Computed values

We ran DFT (PBEsol) on Na2MoO4 (space group Fd-3m) and found that its formation energy is -2.12 eV/atom. Measurements on Na2MoO4 (Fd-3m) find a formation enthalpy of -1468 kJ/mol, or -2.173 eV/atom (298.15 K, solution calorimetry). We ran HSE06@PBE on rock-salt FK and found that its calculated band gap is 8.41 eV. Experiment gives it a band gap of 10.9 eV. When BInN₂ (space group Pmm2, orthorhombic) is calculated with r2SCAN+rVV10, the density is 5.181 g/cm³, the mean distance to the nearest neighbour is 1.596 Å, the lattice constant a is 2.855 Å, the lattice constant b is 6.223 Å, the lattice constant c is 5.542 Å and the mean distance from the In site to its 3 nearest neighbours is 2.021 Å. When D022 TaNi3 (space group I4/mmm) is calculated with DFT (PBEsol), the volume is 11.9 Å³/atom. Experimentally, it has a volume of 12.26 Å³/atom (diffraction).